## Ge7Pb3Si4 (R3m, no. 160)
PET-MAD-S 1.6 (machine-learned potential) results
volume: 25.7 Å³/atom

## GaAsSiSe (P3m1)
r2SCAN+rVV10 results
volume: 23.9 Å³/atom

## CuKSe (Cmcm, no. 63)
PET-OMat-S (machine-learned potential) results
volume: 28.9 Å³/atom
experimental value: CuKSe (P63/mmc): volume = 24.06 Å³/atom (diffraction)

## Ba2GaInO5 (Ima2, no. 46)
SevenNet-0 (machine-learned potential) results
volume: 16.4 Å³/atom